Calculated properties

SrIn2Te2Se2 (F222) was studied in HSE06 hybrid DFT, where its calculated minimum direct energy gap equals 2.51 eV. Within HSE06 hybrid DFT, AgMo2SbO8 (C2/m) is found to have a calculated minimum direct energy gap of 2.50 eV. Within HSE06 hybrid DFT, Li2Ba5W3O15 (P63mc) is found to have a calculated minimum direct energy gap of 3.40 eV. Within HSE06 hybrid DFT, RbCuThTe3 (Cmcm) is found to have a calculated minimum direct energy gap of 1.79 eV. Sn2As2Te5 (P-3m1) was studied in r2SCAN+rVV10, where its calculated minimum direct energy gap equals 0.19 eV. chernovite-(Y) (YAsO4) was studied in HSE06 hybrid DFT, where its calculated minimum direct energy gap equals 6.19 eV, its ρ equals 4.82 g/cm^3 and its formation energy with respect to competing phases equals -177 meV per atom. Experiment gives YAsO4 (I41/amd) a density of 4.85 g/cm³ (chernovite (zircon type)). Within HSE06 hybrid DFT, CaGeN2 (I-42d) is found to have a calculated minimum direct energy gap of 4.03 eV and a calculated band gap with SOC of 4.03 eV. Within HSE06 hybrid DFT, Rb2SnI6 (Fm-3m) is found to have a calculated minimum direct energy gap of 0.85 eV and a calculated band gap with SOC of 0.70 eV. Within HSE06 hybrid DFT, Pr3TaO4Br6 (P63/m) (remark: 4f levels left out) is found to have a calculated minimum direct energy gap of 4.17 eV. Within HSE06 hybrid DFT, LaMgB3O7 (Cmme) is found to have a calculated minimum direct energy gap of 6.10 eV and a calculated band gap with SOC of 6.09 eV. BaZnGaF7 (P21/c) was studied in HSE06 hybrid DFT, where its calculated minimum direct energy gap equals 7.42 eV. Within HSE06 hybrid DFT, Zr3O4Te2 (I4/mmm) is found to have a calculated minimum direct energy gap of 1.85 eV. Cu2CdSnTe2S2 (Fmm2) was studied in HSE06 hybrid DFT, where its calculated minimum direct energy gap equals 0.53 eV and its calculated band gap with SOC equals 0.46 eV. NaBaAgH4 (P3m1) was studied in HSE06 hybrid DFT, where its calculated minimum direct energy gap equals 3.65 eV and its calculated band gap with SOC equals 3.27 eV. AgTaS3 (Cmcm) was studied in HSE06 hybrid DFT, where its calculated minimum direct energy gap equals 0.81 eV and its calculated band gap with SOC equals 0.41 eV. Within HSE06 hybrid DFT, Li3Zn2SbO6 (C2/m) is found to have a calculated minimum direct energy gap of 4.71 eV. Ba2SnTe3 (Pnma) was studied in HSE06 hybrid DFT, where its calculated minimum direct energy gap equals 2.13 eV and its calculated band gap with SOC equals 1.89 eV. Within HSE06 hybrid DFT, Hg2NiTeO6 (R-3) is found to have a calculated minimum direct energy gap of 1.81 eV and a calculated band gap with SOC of 1.81 eV. Ca9Pb3O2 (P-3m1) was studied in HSE06 hybrid DFT, where its calculated minimum direct energy gap equals 0.67 eV and its calculated band gap with SOC equals 0.32 eV. Within HSE06 hybrid DFT, MgCdGe2N4 (Pc) is found to have a calculated minimum direct energy gap of 3.24 eV, a calculated band gap with SOC of 3.00 eV, a ρ of 5.67 g/cm^3 and a formation energy with respect to competing phases of 33 meV per atom. Within HSE06 hybrid DFT, Cd4TeS3 (P-43m) is found to have a calculated minimum direct energy gap of 1.64 eV. Sb2AsSe2 (C2/m) was studied in HSE06 hybrid DFT, where its calculated minimum direct energy gap equals 0.52 eV and its calculated band gap with SOC equals 0.29 eV. Within HSE06 hybrid DFT, YGG (Y3Ga5O12) is found to have a calculated minimum direct energy gap of 5.35 eV. As measured, it has a band gap of 6.6 eV (garnet, 298 K). Within HSE06 hybrid DFT, MgS2O7 (P-1) is found to have a calculated minimum direct energy gap of 7.92 eV. Within HSEsol, HfW2O8 (C2/c) is found to have a calculated minimum direct energy gap of 4.76 eV, a ρ of 8.22 g/cm^3 and a formation energy with respect to competing phases of 37 meV per atom. AgCdInS3 (Pna21) was studied in HSE06 hybrid DFT, where its calculated minimum direct energy gap equals 1.73 eV and its calculated band gap with SOC equals 1.72 eV. Cd2ZnSe3 (Imm2) was studied in HSE06 hybrid DFT, where its calculated minimum direct energy gap equals 1.71 eV. Experiment gives Cd2ZnSe3 (alloy, P63mc) a band gap of 1.99 eV (295 K, photoluminescence). Within HSE06 hybrid DFT, CdAlSbTe (Pmn21) is found to have a calculated minimum direct energy gap of 1.75 eV and a calculated band gap with SOC of 1.53 eV. Within HSEsol, chalcopyrite ZnSiP2 (no spin) is found to have a calculated minimum direct energy gap of 1.87 eV and a ρ of 3.45 g/cm^3. Experiment gives ZnSiP2 (I-42d) a density of 3.39 g/cm³ (X-ray). Experiment gives ZnSiP2 (chalcopyrite, I-42d) a smallest direct gap of 2.96 eV (298 K, at Gamma). Within r2SCAN+U, Ba2GdMoO6 (C2/m) is found to have a calculated minimum direct energy gap of 0.95 eV. Within HSE06 hybrid DFT, Zn(H2PO2)2 (Pmma) is found to have a calculated minimum direct energy gap of 5.95 eV. K2NaGaP2 (Ibam) was studied in HSE06 hybrid DFT, where its calculated minimum direct energy gap equals 2.26 eV and its calculated band gap with SOC equals 2.25 eV.